{"compound": "KI", "space_group": "Fm-3m", "method": "PBE", "mean atomic volume [Å3/atom]": 46.2, "experimental value": "volume 43.78 Å³/atom (diffraction)"}
{"compound": "zinc-blende ZnTe", "method": "LDA", "mean atomic volume [Å3/atom]": 26.9, "experimental value": "volume 28.08 Å³/atom (diffraction)"}
{"compound": "tetragonal HgZn2SSe2", "space_group": "I-4m2, No. 119", "method": "PET-OMAD-S (machine-learned potential)", "mean atomic volume [Å3/atom]": 23.2}
{"compound": "α-CsCl", "system": "at 6 gigapascals", "method": "PET-OMAD-S (machine-learned potential)", "mean atomic volume [Å3/atom]": 27.5, "experimental value": "CsCl (Pm-3m) at ambient pressure: volume 35.04 Å³/atom (diffraction)"}
{"compound": "TiNbN", "space_group": "P3m1", "method": "PBEsol", "mean atomic volume [Å3/atom]": 12.7}
{"compound": "WC-type MoP", "system": "-1% uniaxial strain parallel to [11-20]", "method": "PBE", "mean atomic volume [Å3/atom]": 14.5, "experimental value": "unstrained MoP (P-6m2): volume 14.35 Å³/atom (diffraction)"}
{"compound": "trigonal ZnSiN2", "space_group": "P3m1, No. 156", "method": "PBE", "mean atomic volume [Å3/atom]": 10.8}
{"compound": "α-GeTe", "space_group": "R3m", "system": "at 0.5 GPa", "method": "r²SCAN", "mean atomic volume [Å3/atom]": 27.5, "experimental value": "GeTe (Fm-3m) at ambient pressure: volume 27.16 Å³/atom (diffraction)"}
{"compound": "CaAl2Si2-type BaMg2As2", "method": "PET-MAD-S 1.6+D3(BJ) (machine-learned potential)", "mean atomic volume [Å3/atom]": 26.6}
{"compound": "rhombohedral Ta2Re3", "space_group": "R-3m, No. 166", "method": "r²SCAN", "mean atomic volume [Å3/atom]": 15.9}
{"compound": "tetragonal RuCuAl", "space_group": "I4mm, No. 107", "method": "PET-OMat-S (machine-learned potential)", "mean atomic volume [Å3/atom]": 13.2}
{"compound": "tetragonal SnSi5", "space_group": "I-4m2, No. 119", "system": "biaxial ε∥ = +1.5%, (001) plane", "method": "r²SCAN", "mean atomic volume [Å3/atom]": 22.7}